Computed values

Sn2PbBeTe4 [P2/m, No. 10]
functional: PBEsol
bulk elastic modulus: 48 GPa

3R-MoSe2, under uniaxial strain of +1% in the [1-100] direction
functional: r²SCAN+D3(BJ)
frequency of the lowest Γ-point optical mode (negative values denote imaginary frequencies): 170.1 cm-1

BeTe [P42/mnm, No. 136], under uniaxial strain of +2% in the [110] direction, other dimensions fixed
functional: SevenNet-l3i5 (machine-learned potential)
strain energy Es: 1.699 meV atom⁻¹
stress along the uniaxial loading direction (positive for tension): 1.133 GPa

ordered InAs0.4P0.6 [R3m, No. 160]
functional: SCAN+rVV10
theoretical lowest direct bandgap: 0.429 eV
observed: InAs0.4P0.6 (alloy, F-43m): band gap 0.93 eV (film, 4 K, photoluminescence)

Ga5InSb6 [R3, No. 146], (0001) in-plane biaxial strain of -2%
functional: HSE06
theoretical energy band gap: 0.65 eV

SnAl2SrSi [I4mm, No. 107]
functional: LDA
remark: doubtful
N(E) within ~0.2 eV of EF: 0.310 states/eV per atom

InPd2Au [P4/mmm, No. 123]
functional: r2SCAN
phonon-limited basal-plane resistivity at 300 K: 12.28 uOhm cm
c-axis electron-phonon resistivity at 300 K: 7.863 uOhm cm
total EPC strength λ: 0.142
electron MFP at 300 K: 24.50 nm

tetragonal BaO2 [I4/mmm], -4.5% biaxial strain in the (110) plane, other dimensions held
functional: GW (G₀W₀@HSE06)
theoretical energy band gap: 4.29 eV

AgAl3Sc2Se8 [Imm2, No. 44]
functional: HSE06
theoretical energy band gap: 1.13 eV

Ag5Ba [F-43m, No. 216]
functional: r2SCAN
remark: without LO-TO splitting
ω_max(Γ): 189 cm-1

pyrochlore V2Lu2O7, at a pressure of 9 GPa
functional: PBEsol
N(E) within ~0.4 eV of EF: 0.471 states/eV per atom
spin polarization ratio near the Fermi energy: 97.25 %
largest atomic spin magnetic moment: 0.848 μB
observed: V2Lu2O7 (Fd-3m) at ambient pressure: ordered moment 0.97 μB (powder, for V, 5 K, SQUID saturation moment per V)

LaKF4 [P4/mmm, No. 123], same cell size and shape as RbLaF4
functional: HSE06+BSE
remark: doubtful
binding energy Eb of the lowest-energy direct exciton: 2.379 eV
optical gap (lowest bright exciton): 6.423 eV
BSE refractive index at 589 nm: 1.566

Hf2CSi [P63/mmc, No. 194]
functional: PET-OMAD-S (machine-learned potential)
isotropic shear modulus μ (Hill approximation): 98.72 GPa
modulus of elasticity (Hill average): 245.7 GPa
C11: 260.3 GPa
C12: 91.64 GPa
C13: 115.9 GPa
C33: 279.7 GPa

AlN [P42/mnm, No. 136], under uniaxial strain of +1.5% in the [110] direction
functional: r2SCAN
cell parameter a: 5.317 Å
unit cell dimension c: 3.087 Å
D_calc: 3.121 g/cm³
average nearest-neighbor distance: 1.866 Å
shortest N nearest-neighbour distance: 1.861 Å
maximum distance from N to its first-shell neighbors: 1.918 Å
observed: unstrained AlN (phase not stated): density 3.26 g/cm³ (298 K, hexagonal)

GaZn2Sc3 [P-3m1, No. 164]
functional: MS1
theoretical energy band gap: 0.00 eV

BeSiB [F-43m, No. 216]
functional: vdW-DF2
average volume per atom: 10.2 Å³ per atom

cubic ZrBaO3 [Pm-3m, No. 221], under uniaxial strain of -2% in the [001] direction
functional: TASK
theoretical energy band gap: 4.39 eV
observed: unstrained ZrBaO3 (cubic perovskite, Pm-3m): band gap 4.8 eV (powder, UV-visible spectroscopy)

ZrSe [P4/nmm, No. 129]
functional: PBEsol
D_calc: 7.203 g/cm³
average nearest-neighbor distance: 2.716 Å
cell parameter a: 3.619 Å
unit cell dimension c: 5.991 Å
average Se-site bond length (6 nearest neighbors): 2.809 Å

Ag2NbZr3 [P4/mmm, No. 123], same cell size and shape as Zr3NbPd2
functional: AM05
N(E) within ~0.2 eV of EF: 1.077 states/eV per atom

Rh3Zn2In [P4/mmm]
functional: HSE12s
theoretical energy band gap: 0.00 eV

Zn4SSe2Te [P-4m2]
functional: WC
theoretical energy band gap: 0.98 eV

Al2AgCuCo4 [Cmmm, No. 65], (001) in-plane biaxial strain of +4.5%
functional: PBEsol
average volume per atom: 12.5 Å³ per atom

AlNiRuNb [I-4m2, No. 119]
functional: r2SCAN
frequency of the lowest Γ-point optical mode (negative values denote imaginary frequencies): 147.5 cm-1

AlNaSe2 [I-42d, No. 122]
functional: PBEsol
one-third of the trace of the high-frequency dielectric tensor: 4.877
isotropically averaged refractive index n(λ → ∞): 2.208
birefringence n∥ − n⊥ relative to the optic axis: -0.006